Q: What does r2SCAN+rVV10, for the best-conducting or the mean polarisation give for Ir2Li5PdPt2 (P-6m2, #187) (wavelength: 633, thickness: 10)?
A: The lowest plasmon energy (best-conducting or mean polarization) is 11.58 eV.

Task: estimate the PBEsol, for the best-conducting or the mean polarisation result for CaCu2Ga2 (I4/mmm) (wavelength: 633, thickness: 10).
Answer: lowest plasmon energy (best-conducting or mean polarization) 12.57 eV

Q: What does DFT (r2SCAN) give for NaPtH3 (Pm-3m)?
A: The mean atomic volume is 9.3 Å³ per atom.

Task: estimate the a relaxation time of 10 fs in r2SCAN result for KBaP (F-43m) (temperature: 300, doping: 20).
Answer: power factor S²σ at optimal electron doping at 300 K for a relaxation time of 10 fs 29.7 μW/(cm K²) and p-type PF_max (300 K, τ = 10 fs) 39.0 μW/(cm K²)

Task: estimate the DFT (r2SCAN) result for B4CaMg (P6/mmm, #191).
Answer: calculated band-gap energy 0.00 eV

Task: estimate the r2SCAN+rVV10 result for Cu4Na3S4 (C2/m, #12).
Answer: enthalpy of formation -0.75 eV per atom

Task: estimate the hybrid DFT (HSE06) result for B3BiO6 (R3, #146).
Answer: calculated band-gap energy 6.27 eV
When B3BiO6 (C2) is measured, the band gap is 4.55 eV (single crystal).

Task: estimate the hybrid DFT (HSE06) result for BiI4O12Tl (Cc, #9).
Answer: calculated lowest direct bandgap 3.74 eV

Task: estimate the DFT-PBEsol result for AuNbPt (Imm2, #44).
Answer: theoretical density 16.64 g/cm³ and electronic density of states at the Fermi level N(EF) 0.50 per eV per atom

Q: What does r2SCAN+U give for Ba2NiPdO6 (P-3m1)?
A: The magnetization M is 0.00 μB per atom.

Q: What does DFT (r2SCAN) give for Al3Ca2Si (P-6m2, #187)?
A: The theoretical density is 2.19 g/cm³, the cohesion energy is 3.59 eV per atom and the electronic density of states at the Fermi level N(EF) is 0.417 per eV per atom.

Task: estimate the DFT (r2SCAN) result for Li8HfO6 (R-3).
Answer: mean atomic volume 8.8 Å³ per atom

Task: estimate the r2SCAN+rVV10 result for Li2P2Pt (P2_1/c, #14).
Answer: magnetization M 0.00 μB per atom

Q: What does DFT (r2SCAN) give for GaNb2V3 (R-3m, #166)?
A: The transport spin polarization (negative if minority spins dominate) is 0.0 %, the lowest plasma frequency ωp along any direction is 1.51 eV, the largest principal value of the plasma frequency tensor is 2.73 eV, the resistivity–mean free path product is 21.0 10⁻¹⁶ Ω m², the ρλ along the best axis is 16.2 10⁻¹⁶ Ω m² and the ρλ along the worst axis is 51.5 10⁻¹⁶ Ω m².

Q: What does DFT (r2SCAN) give for LiCaAs (Pnma)?
A: The mh* along the heaviest direction is 0.84 m0, the energy separation to the next band at the valence band maximum is 0.08 eV, the minimum energy separation to the next conduction band for states near the CBM is 0.00 eV, the closest approach in energy of the top valence band to the next lower band around the VBM is 0.02 eV and the mean effective mass m* of the heavier charge carrier is 0.63 m0.

Task: estimate the DFT (r2SCAN) result for AlB2-type B2Yb.
Answer: calculated band-gap energy 0.00 eV

Task: estimate the r2SCAN+rVV10 result for CuH2N (P2_1/m, #11).
Answer: enthalpy of formation -0.11 eV per atom

Task: estimate the r2SCAN+rVV10, for the best-conducting or the mean polarisation result for AlB2-type B2Y.
Answer: lowest plasmon energy (best-conducting or mean polarization) 1.31 eV

Task: estimate the DFT (r2SCAN) result for CuGaTe2 (P-4m2, #115).
Answer: magnetization M 0.00 μB per atom

Q: What does DFT (r2SCAN) give for matlockite-type BiIO?
A: The theoretical density is 7.58 g/cm³, the energy above the convex hull of competing phases is -26 meV/atom and the cohesion energy is 3.17 eV per atom.
Experiment gives it a density of 7.922 g/cm³ (tetragonal, 298 K).

Task: estimate the hybrid DFT (HSE06) result for La2O10Si3Zn (P-1, #2).
Answer: calculated lowest direct bandgap 6.33 eV

Task: estimate the DFT (r2SCAN) result for CrSi4V (F222, #22).
Answer: magnetization M 0.17 μB per atom

Q: What does DFT (r2SCAN) give for Mg3Ag12Cd3Al2 (R3)?
A: The photon-energy span of the hyperbolic band is 0.00 eV, the chroma is 2, the CIELAB lightness is 91, the a* (CIE 1976 L*a*b*) is -1, the b* is 2 and the minimum plasma energy over polarizations is 4.23 eV.

Q: What does hybrid DFT (HSE06) give for BaLi2O7Ta2 (I4/mmm, #139)?
A: The calculated lowest direct bandgap is 4.06 eV.